clinopyroxene manganese metagermanate by r²SCAN+U+rVV10 → largest atomic magnetic moment 4.21 μ_B, μ_0M_s 0.00 T, FM stabilisation energy against the most favourable competing order -16.6 meV per magnetic atom [measured: ordered moment 4.29 μB (for Mn, 4 K, neutron powder diffraction)]
MnPt$_{5}$Ge (space group P4/mmm) by r2SCAN → largest atomic magnetic moment 4.10 μ_B, μ_0M_s 0.46 T, absolute value of the spin polarization at E$_{F}$ 12 %, FM stabilisation energy against the most favourable competing order 51 meV per magnetic atom
Cs$_{2}$MnBr$_{5}$ (space group P4/mmm) by r²SCAN+rVV10 → largest atomic magnetic moment 3.77 μ_B, μ_0M_s 0.00 T, FM stabilisation energy against the most favourable competing order -49 meV per magnetic atom
Ta4Fe3 (space group P6/mmm) by r2SCAN → largest atomic magnetic moment 2.09 μ_B, μ_0M_s 0.54 T, absolute value of the spin polarization at E$_{F}$ 23 %, FM stabilisation energy against the most favourable competing order 11 meV per magnetic atom
Fe$_{3}$CrV$_{4}$O$_{16}$ (space group P2/m) by r²SCAN+U → largest atomic magnetic moment 4.00 μ_B, μ_0M_s 0.08 T, FM stabilisation energy against the most favourable competing order -20 meV per magnetic atom
RhRuO4 (space group Cmmm) by r2SCAN → largest atomic magnetic moment 0.38 μ_B, μ_0M_s 0.00 T, absolute value of the spin polarization at E$_{F}$ 0.00 %, FM stabilisation energy against the most favourable competing order -13 meV per magnetic atom
Y$_{4}$C (space group P-3m1) by r2SCAN (remark: the magnetic order is undecided) → largest atomic magnetic moment 0.34 μ_B, μ_0M_s 0.13 T, absolute value of the spin polarization at E$_{F}$ 9 %, FM stabilisation energy against the most favourable competing order 0.0 meV per magnetic atom
scandium chromite (ScCrO$_{3}$) (space group Pnma) by r²SCAN+U+rVV10 → largest atomic magnetic moment 2.35 μ_B, μ_0M_s 0.00 T, FM stabilisation energy against the most favourable competing order -16 meV per magnetic atom [measured: ordered moment 2.7 μB (for Cr, at 1.5 K, by neutron diffraction, on a powder)]
ScCoAl (space group Cmcm) by r2SCAN → largest atomic magnetic moment 1.42 μ_B, μ_0M_s 0.00 T, absolute value of the spin polarization at E$_{F}$ 0.00 %, FM stabilisation energy against the most favourable competing order -28 meV per magnetic atom
ScCoGe (space group P-62m) by r2SCAN (remark: the magnetic order is undecided) → largest atomic magnetic moment 1.52 μ_B, μ_0M_s 0.09 T, absolute value of the spin polarization at E$_{F}$ 1 %, FM stabilisation energy against the most favourable competing order -38 meV per magnetic atom
La2RuN3 (space group Immm) by r2SCAN → largest atomic magnetic moment 0.99 μ_B, μ_0M_s 0.00 T, absolute value of the spin polarization at E$_{F}$ 0.00 %, FM stabilisation energy against the most favourable competing order -85 meV per magnetic atom
Zr$_{15}$VO$_{32}$ (space group P1) by r²SCAN+U (remark: the magnetic order is undecided) → largest atomic magnetic moment 0.77 μ_B, μ_0M_s 0.02 T, FM stabilisation energy against the most favourable competing order 0.0 meV per magnetic atom
Mg$_{7}$PdV$_{8}$O$_{16}$ (space group P-1) by HSE06 → largest atomic magnetic moment 2.20 μ_B, μ_0M_s 0.00 T, FM stabilisation energy against the most favourable competing order -194 meV per magnetic atom
Lu$_{17}$Al$_{6}$MoO$_{36}$ (space group P1) by PBE0 (remark: the magnetic order is undecided) → largest atomic magnetic moment 1.73 μ_B, μ_0M_s 0.05 T
Zr$_{7}$Ta$_{8}$CrC$_{16}$ (space group P-1) by r2SCAN → largest atomic magnetic moment 2.38 μ_B, μ_0M_s 0.00 T, absolute value of the spin polarization at E$_{F}$ 0.00 %, FM stabilisation energy against the most favourable competing order -10 meV per magnetic atom
VXe$_{15}$N$_{16}$H$_{16}$O$_{48}$F$_{32}$ (space group Cm) by r2SCAN (remark: the magnetic order is undecided) → largest atomic magnetic moment 0.40 μ_B, μ_0M_s 0.02 T
chromium diselenide (CrSe$_{2}$) (space group P-3m1) by optB86b-vdW (remark: the magnetic order is undecided) → largest atomic magnetic moment 2.40 μ_B, μ_0M_s 0.43 T, absolute value of the spin polarization at E$_{F}$ 68 %, FM stabilisation energy against the most favourable competing order 0.0 meV per magnetic atom
Mg$_{2}$CrN$_{3}$ (space group Cmc2$_{1}$) by r²SCAN+rVV10 → largest atomic magnetic moment 0.90 μ_B, μ_0M_s 0.17 T, FM stabilisation energy against the most favourable competing order 5 meV per magnetic atom
FeBeB (space group Pnma) by r2SCAN → largest atomic magnetic moment 2.12 μ_B, μ_0M_s 0.00 T, absolute value of the spin polarization at E$_{F}$ 0.00 %, FM stabilisation energy against the most favourable competing order -96 meV per magnetic atom
Ba24Zr5VO36 (space group P-1) by r2SCAN (remark: the magnetic order is undecided) → largest atomic magnetic moment 0.77 μ_B, μ_0M_s 0.01 T, FM stabilisation energy against the most favourable competing order 0.0 meV per magnetic atom
LiMn$_{3}$O$_{6}$ (space group I4$_{1}$/amd) by r2SCAN → largest atomic magnetic moment 3.14 μ_B, μ_0M_s 0.00 T, FM stabilisation energy against the most favourable competing order -61 meV per magnetic atom
Fe$_{14}$GaSi (space group P4/mmm) by r2SCAN → largest atomic magnetic moment 2.95 μ_B, μ_0M_s 2.25 T, absolute value of the spin polarization at E$_{F}$ 37 %, FM stabilisation energy against the most favourable competing order 49 meV per magnetic atom
Mg$_{8}$In$_{7}$WF$_{40}$ (space group C2) by r2SCAN (remark: the magnetic order is undecided) → largest atomic magnetic moment 1.41 μ_B, μ_0M_s 0.05 T, FM stabilisation energy against the most favourable competing order 0.0 meV per magnetic atom
Ce5Sb4As (space group I4/mmm) by r²SCAN+rVV10 → largest atomic magnetic moment 1.02 μ_B, μ_0M_s 0.00 T, absolute value of the spin polarization at E$_{F}$ 0.00 %, FM stabilisation energy against the most favourable competing order -10 meV per magnetic atom
UPdSb$_{2}$ (space group P4/nmm) by r²SCAN+rVV10 → largest atomic magnetic moment 2.39 μ_B, μ_0M_s 0.00 T, absolute value of the spin polarization at E$_{F}$ 0.00 %, FM stabilisation energy against the most favourable competing order -155 meV per magnetic atom
Cr3Pd13 (space group I4/mmm) by r2SCAN → largest atomic magnetic moment 3.46 μ_B, μ_0M_s 0.00 T, absolute value of the spin polarization at E$_{F}$ 0.00 %, FM stabilisation energy against the most favourable competing order -110 meV per magnetic atom
Bi$_{8}$In$_{3}$Nb$_{4}$PO$_{28}$ (space group P2/m) by HSE06 → largest atomic magnetic moment 0.27 μ_B, μ_0M_s 0.04 T
Hf5CoSb2 (space group I4/mcm) by r2SCAN → largest atomic magnetic moment 1.35 μ_B, μ_0M_s 0.15 T, absolute value of the spin polarization at E$_{F}$ 5 %, FM stabilisation energy against the most favourable competing order 4 meV per magnetic atom
LaCoSi (space group P4/nmm) by rev-vdW-DF2 (remark: the magnetic order is undecided) → largest atomic magnetic moment 0.37 μ_B, μ_0M_s 0.00 T, absolute value of the spin polarization at E$_{F}$ 0.00 %, FM stabilisation energy against the most favourable competing order -2 meV per magnetic atom
GdBiTe$_{3}$ (space group R3m) by r2SCAN → largest atomic magnetic moment 7.03 μ_B, μ_0M_s 0.00 T, FM stabilisation energy against the most favourable competing order -1 meV per magnetic atom
MnVO4 (space group Cmcm) by r²SCAN+U → largest atomic magnetic moment 3.28 μ_B, μ_0M_s 0.00 T, FM stabilisation energy against the most favourable competing order -8 meV per magnetic atom
LaEuN$_{2}$ (space group R-3m) by r²SCAN+rVV10 → largest atomic magnetic moment 6.26 μ_B, μ_0M_s 1.01 T, absolute value of the spin polarization at E$_{F}$ 100 %, FM stabilisation energy against the most favourable competing order 13 meV per magnetic atom